Computed values

Calculations on a (100) slab of orthorhombic TiSi (space group Cmmm) (9.1 Å film) with DFT (r2SCAN) yield a vacuum work function of 3.92 eV.

With PW91, we obtain for Se_As (site 1 of 2) in trigonal Ga2NAs (space group P3m1) (1 in 8) a computed highest occupied to lowest unoccupied eigenvalue gap of 0.000 eV.

With DFT-PBEsol, we obtain for a (010) slab of orthorhombic MgCdHgTe3 (space group Imm2) (9.2 Å film) an EA of 4.00 eV.

With DFT (r2SCAN), we obtain for In_Pb in trigonal SnPb2Si3Ge6 (space group P31m) (1 in 6) a unit cell dimension a of 7.149 Å, a lattice constant c of 6.930 Å, a doped-site bond distance d_avg, averaged over the 4 nearest neighbours of 2.586 Å and a relative variation of the volume per atom of -0.789 %.

Calculations on tetragonal Pb4SnSe5 (space group I4/mmm) with DFT-PBEsol yield an atomic volume of 28.0 Å³/atom.

Calculations on rhombohedral MgZnSi2O6 (space group R3) with DFT-PBE yield an atomic volume of 9.2 Å³/atom.

With PBE+D3(BJ), we obtain for a (100) slab of orthorhombic Al3N2As (space group Imm2) (9.9 Å film) a computed band gap of 1.33 eV.

With HSE06@PBE, we obtain for the (010) surface of GaAl3N4 (space group Cm) (4.7 Å film) a computed lowest direct band-gap energy E_dir of 3.069 eV. In the lab, GaAl3N4 (alloy, P63mc) shows a band gap of 5.2 eV (film, doped, 295 K, photoluminescence).

With DFT-PBE, we obtain for Ge_As (site 5 of 6) in monoclinic GaB5As6 (space group Cm) (1 in 18) a ΔE_sub of 0.54 eV.

With HSEsol, we obtain for neutral V_Hg in orthorhombic Mg3HgO4 (space group Cmmm) (32-atom cell) a computed widest DOS gap near the Fermi level EF of 1.697 eV, a computed highest occupied to lowest unoccupied eigenvalue gap of 0.224 eV, a net spin magnetic moment per cell of 2 μ_B and a largest atomic spin magnetic moment of 0.227 μ_B.

Calculations on Sc2O3 (space group R-3c) with DFT (LDA) (remark: doubtful: it includes the strain energy of another functional's geometry) yield an enthalpy of formation of -3.91 eV atom⁻¹. Measurements on Sc2O3 (cubic, Ia-3) find a formation enthalpy of -1909 kJ/mol.

Calculations on neutral V_N (site 2 of 4) in monoclinic Ge2SiN4 (space group Cc) (28-atom cell) with DFT (r2SCAN) yield an average outward movement of the atoms coordinating the defect site of -0.071 Å and a largest displacement magnitude among host-lattice atoms of 0.247 Å.

With DFT-PBEsol, we obtain for a (110) slab of tetragonal Hf2Au (space group I4/mmm) (9.1 Å film) a vacuum work function of 3.94 eV.

Calculations on ScB2 (space group Cmmm) with DFT-PBE yield an atomic volume of 10.1 Å³/atom. Experiment gives ScB2 (P6/mmm) a volume of 10.08 Å³/atom (diffraction).

With PBE+D3(BJ), we obtain for Br_Te in orthorhombic W2S3Te (space group Pmn21) (1 in 4) a ΔE_sub of 0.54 eV.

With HSE06@PBE, we obtain for monoclinic GeSiN2O (space group Cc) a computed band gap of 5.18 eV.